Calculated properties

Within DFT (r2SCAN), Co3CuPt (space group #160) (at p = 2.5 GPa) is found to have a volume per atom of 12.0 Å³ per atom.
Within DFT (PBEsol), As2B5PSb2 (space group #119) is found to have a hole effective mass (harmonic mean over directions) of 0.230 m_0, a VRH shear modulus G of 109.6 GPa, a VRH-averaged elastic modulus E of 256.0 GPa, an elastic constant C11 of 289.0 GPa and an elastic constant C12 of 24.43 GPa.
PbZnTe2 (space group R3m) (+2% biaxial strain in the (0001) plane) was studied in r²SCAN+D3(BJ), where its lowest q = 0 optical phonon frequency ν_opt (minus sign if imaginary) equals 25.56 1/cm.
CoIn8 (space group #189) ((0001) in-plane biaxial strain of +0.75%) was studied in DFT (r2SCAN) (remark: doubtful), where its strain energy Es equals 0.461 meV/atom.
Within DFT (PBEsol), CSi4Sn3 (space group #160) (at p = 2 GPa) is found to have a computed bandgap of 0.00 eV.
In2MgSSeTe2 (space group #7) was studied in DFT (r2SCAN), where its hole effective mass (harmonic mean over directions) equals 0.397 m_0 and its configurational energy relative to the ordered P1 structure containing 67% unlike pairs equals 12.04 meV/atom.
B1 uranium arsenide was studied in DFT-LDA, where its net spin moment equals 0.91 Bohr magnetons per atom.
NiSbSn (space group #166) ((0001) in-plane biaxial strain of -1.5%) was studied in DFT (PBEsol), where its density of states within about 0.2 eV of the Fermi energy equals 0.545 states/eV per atom, its strain energy Es equals 0.876 meV/atom and its mean biaxial stress (tension positive) equals -0.412 GPa.
Within vdW-DF2, Mg2NiGaO6 (space group R3) (+0.5% biaxial strain in the (0001) plane) is found to have a computed bandgap of 0.00 eV.
Within PBEsol+DMFT, GaMn6Pb5Zr (space group #187) (lattice parameters set to ZrMn6GaGe5 values) is found to have a largest long-lived d-shell local moment in the paramagnetic state of 1.590 μB and a max. d-shell μ_inst of 2.383 μB.
Br2I2Sn (space group #15) (at p = 0.5 GPa) was studied in r²SCAN+D3(BJ) (remark: doubtful), where its hole effective mass (harmonic mean over directions) equals 1.836 m_0.
Within hybrid DFT (HSE06), InPd6V (space group #123) (remark: doubtful) is found to have a volume per atom of 15.4 Å³ per atom.
AuPd2Sn2 (space group #51) was studied in DFT (r2SCAN), where its volume per atom equals 19.1 Å³ per atom.
carbon dioxide (CO2) (space group #62) was studied in rev-vdW-DF2, where its volume per atom equals 14.7 Å³ per atom. As measured, CO2 (Pa-3) has a volume of 14.82 Å³/atom (150 K, diffraction).
Within DFT (PBE), FeNi6V6 (space group #166) is found to have a net spin moment of 0.07 Bohr magnetons per atom.
V3GaN (space group Cmcm) was studied in MACE-MPA-0 (machine-learned potential), where its volume per atom equals 12.0 Å³ per atom.
Within DFT-LDA, ordered Mg6AgAl0.5Ga0.5 (space group #65) is found to have a density of states within about 0.4 eV of the Fermi energy of 0.377 states/eV per atom.
Within WC, HfPTi (space group #189) (+0.5% uniaxial deformation along [11-20]) is found to have a density of states within about 0.2 eV of the Fermi energy of 0.914 states/eV per atom.
Within DFT (PBEsol), bcc iron is found to have a volume per atom of 11.0 Å³ per atom. Experiment gives Fe (Im-3m) a volume of 11.64 Å³/atom (10 K, diffraction).
Within PET-OMat-S (machine-learned potential), In2Ga3Al2N7 (space group R3m) is found to have a VRH shear modulus G of 88.09 GPa, a VRH-averaged elastic modulus E of 221.8 GPa, an elastic constant C11 of 286.3 GPa, an elastic constant C12 of 87.71 GPa, an elastic constant C13 of 72.62 GPa and an elastic constant C33 of 344.5 GPa.
Within DFT-LDA, Bi2SbZr (space group #36) (remark: doubtful: it includes the strain energy of another functional's geometry) is found to have a formation energy per atom of -0.31 eV/atom.
Within DFT (PBEsol), Nb3Mo13 (space group Amm2) (-1.6% biaxial strain in the (001) plane) is found to have a computed bandgap of 0.00 eV.
Within DFT (r2SCAN), ordered Mg0.8Zn0.2Se (space group #160) is found to have a computed lowest direct bandgap of 2.549 eV.
Within PET-OMAD-S (machine-learned potential), InPbSb (space group #186) ((0001) in-plane biaxial strain of -3%) is found to have a strain energy Es of 7.739 meV/atom and a mean biaxial stress (tension positive) of -1.343 GPa.
Au2Mg4Pd (space group #166) was studied in PET-OMat-S (machine-learned potential), where its formation energy per atom equals -0.60 eV/atom.
Ag2AsPd5 (space group #139) ((110) in-plane biaxial strain of -0.75%) was studied in DFT (r2SCAN), where its length of lattice vector a equals 4.222 Å, its cell parameter along the c axis equals 14.01 Å, its crystal density equals 10.94 g/cm³, its average nearest-neighbor distance ⟨dNN⟩ equals 2.698 Å, its min. As–1NN distance equals 2.658 Å and its d_max from As to its first coordination shell equals 3.016 Å.
Within DFT (PBEsol), GeSeU (space group #139) is found to have a net spin moment of 0.60 Bohr magnetons per atom.
AuCu2In8Ni (space group #139) was studied in MS-PBEl (remark: doubtful), where its density of states within about 0.4 eV of the Fermi energy equals 0.374 states/eV per atom.
LaY3Ag4O4 (space group I4mm) (+1% biaxial strain in the (100) plane) was studied in DFT (PBEsol), where its volume per atom equals 18.8 Å³ per atom.
Within DFT (r2SCAN), VPt7Ge2 (space group I4/mmm) is found to have a density of states within about 0.2 eV of the Fermi energy of 0.525 states/eV per atom, a spin polarization near EF of 36.90 % and a largest local spin magnetic moment μ_spin of 1.644 μB.
CN2Nb2W2 (space group #44) (lattice parameters set to Nb2Cr2CN2 values) was studied in DFT (r2SCAN), where its density of states within about 0.2 eV of the Fermi energy equals 0.317 states/eV per atom.
O6RuScSr2 (space group #123) was studied in SevenNet-0 (machine-learned potential) (remark: without LO-TO splitting), where its highest-frequency Γ mode without LO–TO splitting equals 692 1/cm.